Calculated properties

PET-OMat-S (machine-learned potential) run on Ta2VCrCo2 (C2/m) finished: average volume per atom = 14 Å³/atom
vdW-DF2 run on Li2SnF6 (lithium tin fluoride) (P-31m, trigonal) finished: average volume per atom = 11 Å³/atom
GGA-PBEsol run on MoSi2-type Au2Al (I4/mmm) finished: average volume per atom = 16 Å³/atom
HSE06 hybrid DFT run on TiTaC2 (P-3m1) finished: average volume per atom = 11 Å³/atom
HISS run on ZnSnBi2 (I-42d), +1.5% uniaxial strain along [001] finished: average volume per atom = 34 Å³/atom
EAM (force field) run on D022 TaAl3, -1% biaxial strain in the (001) plane finished: average volume per atom = 17 Å³/atom [experiment: unstrained TaAl3 (I4/mmm): volume = 15.75 Å³/atom (293 K, diffraction)]
DFT-LDA run on PbCdSSe (C2/m) finished: average volume per atom = 23 Å³/atom
GGA-PBEsol run on RhCu2Al (P4/mmm) finished: average volume per atom = 12 Å³/atom
PET-OMat-S+D3(BJ) (machine-learned potential) run on ordered Ga0.4Al0.6Sb (R3m, rhombohedral) finished: average volume per atom = 29 Å³/atom
GGA-PBEsol run on PbGeTeO6 (P312, trigonal) finished: average volume per atom = 14 Å³/atom
MACE-MPA-0 (machine-learned potential) run on B5AlAs2Sb4 (P3m1, trigonal) finished: average volume per atom = 18 Å³/atom
r2SCAN meta-GGA run on YScLu4Ta2O14 (C2/m, monoclinic) finished: average volume per atom = 13 Å³/atom
GGA-PBEsol run on MgGeP2 (Pna2_1, orthorhombic) finished: average volume per atom = 22 Å³/atom
optB88-vdW run on intermetallic Pd2In3 (P-3m1, trigonal), +2.4% uniaxial strain along [0001] finished: average volume per atom = 21 Å³/atom
HSE06 hybrid DFT run on intermetallic Pd3In (Pm-3m, cubic), -0.8% uniaxial strain along [110] finished: average volume per atom = 16 Å³/atom
SOGGA run on TiZn2Si (P4/mmm), +2% biaxial strain in the (001) plane finished: average volume per atom = 14 Å³/atom
r2SCAN meta-GGA run on CsAgPo (P4/nmm, tetragonal), +2% biaxial strain in the (001) plane finished: average volume per atom = 39 Å³/atom
rVV10 run on NaGaTe2 (sodium gallium telluride) (I4/mcm, tetragonal) finished: average volume per atom = 30 Å³/atom
r2SCAN meta-GGA run on IrSi2 (Pnnm) finished: average volume per atom = 16 Å³/atom
GGA-PBEsol run on Pt4Al3Ge (platinum aluminum germanide) (Pm, monoclinic) finished: average volume per atom = 16 Å³/atom
GGA-PBEsol run on HfZrSb (hafnium zirconium antimonide) (C2/c, monoclinic) finished: average volume per atom = 22 Å³/atom
HSE06+D3(BJ) run on In2S3 (indium sulfide) (C2/m, monoclinic) finished: average volume per atom = 26 Å³/atom [experiment: In2S3 (R-3c): volume = 21.83 Å³/atom (diffraction)]
TM run on AcCuOTe (P4/nmm, tetragonal) finished: average volume per atom = 21 Å³/atom
HSE06 hybrid DFT run on intermetallic Ni2CuIn3 (P-3m1, trigonal) finished: average volume per atom = 16 Å³/atom
HSE06 hybrid DFT run on RuCu8 (I4/mmm) finished: average volume per atom = 12 Å³/atom
GFN1-xTB (tight binding) run on SnSi3Ge6 (Cm), at 8 GPa finished: average volume per atom = 22 Å³/atom
HSE06 hybrid DFT run on HfTi2Ag2NiAl3 (Amm2, orthorhombic) finished: average volume per atom = 16 Å³/atom
r2SCAN meta-GGA run on ordered Mg0.5Cd0.5GeAs2 (I-4, tetragonal), at 2 GPa finished: average volume per atom = 24 Å³/atom
optB86b-vdW run on Zr3MoW2Si3 (zirconium molybdenum tungsten silicide) (Amm2, orthorhombic) finished: average volume per atom = 17 Å³/atom
HSE06 hybrid DFT run on Cs2MoOBr5 (I4mm), -3% biaxial strain in the (001) plane finished: average volume per atom = 35 Å³/atom
PET-OMat-S (machine-learned potential) run on L12 Pt3Ag (Pm-3m), -0.8% uniaxial strain along [001] finished: average volume per atom = 16 Å³/atom [experiment: unstrained Pt3Ag (Pm-3m): volume = 14.83 Å³/atom (diffraction)]
HSE12s run on stannite-type Ag2ZnGeSe4 finished: average volume per atom = 25 Å³/atom